Calculated properties

Within HSE06 hybrid DFT, MnF3 (manganic fluoride) (C2/c) is found to have a formation energy of -2.73 eV per atom. As measured, it has a formation enthalpy of -1071.1 kJ/mol (298 K).
Within r²SCAN+rVV10, Cs2KBiF6 (Fm-3m) is found to have a volume of 21.5 Å³ per atom. In experiments on it, the volume is 21.83 Å³/atom (diffraction).
Within r²SCAN+rVV10, Si3B18As8Se (P321) is found to have a density of 3.82 g/cm³, an energy above competing phases of 67 meV/atom and a cohesive energy of 5.30 eV/atom.
LiUOsO6 (R3) was studied in r2SCAN meta-GGA, where its density equals 7.90 g/cm³ and its cohesive energy equals 5.81 eV/atom.